Simulation summary

Ga2Ca2O2Se3 [P-3m1, #164] was studied in r²SCAN+rVV10, where its computed VBM–CBM gap equals 0.2 eV. Experimentally, ZrTiO4 (alloy, Pbcn) has a band gap of 3.65 eV (diffuse reflectance at room temperature). Within r2SCAN, ZrTiO4 [Cmm2] is found to have a computed VBM–CBM gap of 3.0 eV. Measurements on NiScSb (F-43m) find a band gap of 0.38 eV (Arrhenius fit of resistivity). Within HSE06, half-Heusler NiScSb is found to have a computed VBM–CBM gap of 0.4 eV. Sn2ZnSrO6 [R3, #146] was studied in r2SCAN, where its computed VBM–CBM gap equals 2.4 eV. LiNaS [P4/nmm, #129] was studied in HSE06, where its computed VBM–CBM gap equals 4.2 eV. Within HSE06+D3, Sn4Cu3Te2I7 [P3m1, #156] is found to have a computed VBM–CBM gap of 0.8 eV. Experiment gives KSbS2 (C2/c) a band gap of 1.67 eV (polycrystal, 300 K, database entry flagged as not calculated). KSbS2 [C2/c, #15] was studied in an optimally tuned hybrid with spin-orbit coupling, where its computed VBM–CBM gap equals 2.6 eV. scheelite-type NaTcO4 [I41/a] was studied in HSE06, where its computed VBM–CBM gap equals 4.2 eV. Within evGW0, InGaI2 [Amm2] is found to have a computed VBM–CBM gap of 2.1 eV. Within r²SCAN+rVV10, Cd4RbAs3 [P4/mmm, #123] is found to have a computed VBM–CBM gap of 0.4 eV. ZnZrNI3 [Pmmn] was studied in r²SCAN+rVV10, where its computed VBM–CBM gap equals 1.1 eV. Li2SrTiO4 [I-42m] was studied in DD-r²SCANH with spin-orbit coupling, where its computed VBM–CBM gap equals 8.0 eV.